Computed values

r²SCAN predicts that CGe₂Sn [R3m, no. 160] (under 2 GPa) has a cell volume per atom of 19.0 Å³ per atom. BEEF-vdW predicts that Ti4C2GeZn [P-6m2] has a cell volume per atom of 13.7 Å³ per atom. GGA-PBEsol predicts that CuS₂Sc [P-42₁m, no. 113] has a cell volume per atom of 17.1 Å³ per atom. As measured, CuS2Sc (P3m1) has a volume of 18.40 Å³/atom (diffraction). rev-vdW-DF2 predicts that B₂NiY [Amm2, no. 38] (under 6 GPa) has a cell volume per atom of 12.9 Å³ per atom. HSE predicts that MoPd₅ [P-62m, no. 189] has a cell volume per atom of 14.7 Å³ per atom. HSE gives AsGe₄Li₂Sb₅ [Cm, no. 8] a cell volume per atom of 28.0 Å³ per atom. HSE predicts that CoTi₃ [Immm, no. 71] has a cell volume per atom of 14.7 Å³ per atom. optPBE-vdW predicts that Pt₃Ru [I4/mmm, no. 139] has a cell volume per atom of 15.3 Å³ per atom. TPSSh predicts that AgNaTe [P4/nmm, no. 129] has a cell volume per atom of 25.6 Å³ per atom. HSE predicts that Nb₂Ta₃W [Cmmm, no. 65] has a cell volume per atom of 17.6 Å³ per atom. GGA-PBEsol predicts that Ga₄MnRe₃Si₄ [I4mm, no. 107] has a cell volume per atom of 13.2 Å³ per atom. GGA-PBEsol predicts that AsGeRu₂Y [I4mm, no. 107] has a cell volume per atom of 17.2 Å³ per atom. r2SCAN+D3(BJ)-ATM predicts that BiLi₂NbO₆ [R-3, no. 148] has a cell volume per atom of 11.1 Å³ per atom. DFT-LDA predicts that NaMgAsO4 [I-4] (at 20 GPa) has a cell volume per atom of 10.7 Å³ per atom. MACE-MPA-0 (machine-learned potential) predicts that Co₂FeNPd [P4/mmm, no. 123] has a cell volume per atom of 10.8 Å³ per atom. N12 gives K₂O [P4₂/mnm, no. 136] a cell volume per atom of 25.6 Å³ per atom. In the lab, K2O (Fm-3m) shows a volume of 22.22 Å³/atom (diffraction). PBE0 predicts that Cl₂INa [C2/c, no. 15] ((001) biaxial strain, ε = -1%) has a cell volume per atom of 31.6 Å³ per atom. vdW-DF2 predicts that ordered CdS₀.₄Se₀.₆ [R3m, no. 160] has a cell volume per atom of 30.5 Å³ per atom. r²SCAN gives Br₂Cs₂F₄Ge [I4/mmm, no. 139] a cell volume per atom of 28.9 Å³ per atom. SevenNet-l3i5 (machine-learned potential) gives CRuTiW [P-6m2, no. 187] a cell volume per atom of 12.7 Å³ per atom. PET-OMAD-S (machine-learned potential) gives Cd4SSe2Te [P-4m2] (at 2 GPa) a cell volume per atom of 27.6 Å³ per atom. GGA-PBEsol predicts that TaTiW8 [P-1] has a cell volume per atom of 15.8 Å³ per atom. HSE gives AgAuY [Cmcm, no. 63] a cell volume per atom of 21.7 Å³ per atom. r2SCAN+SOC gives Ni3Sn [P63/mmc] (+1.2% uniaxial strain along [1-100]) a cell volume per atom of 12.6 Å³ per atom. When unstrained Ni3Sn (P63/mmc) is measured, the volume is 12.89 Å³/atom (diffraction). r²SCAN predicts that Ta2Nb3W [Cmmm] has a cell volume per atom of 17.6 Å³ per atom. HISS gives Cl₂HfS₄Tl₂Zr [Pm, no. 6] a cell volume per atom of 26.9 Å³ per atom. DFT-LDA predicts that AgMg₆Sn [P4/mmm, no. 123] has a cell volume per atom of 20.7 Å³ per atom. r2SCAN+SOC gives MoP₄TaW₂ [Amm2, no. 38] a cell volume per atom of 14.7 Å³ per atom. r²SCAN predicts that MgSiTe₄Tl₂ [I-42m, no. 121] has a cell volume per atom of 32.5 Å³ per atom. GGA-PBEsol gives AsBiLi₂O₆ [C2, no. 5] a cell volume per atom of 11.4 Å³ per atom. r2SCAN-L gives HfMgPd₂ [Fm-3m, no. 225] ((111) biaxial strain, ε = +2%) a cell volume per atom of 17.5 Å³ per atom. r²SCAN predicts that CaLaZn [I4mm, no. 107] has a cell volume per atom of 30.7 Å³ per atom.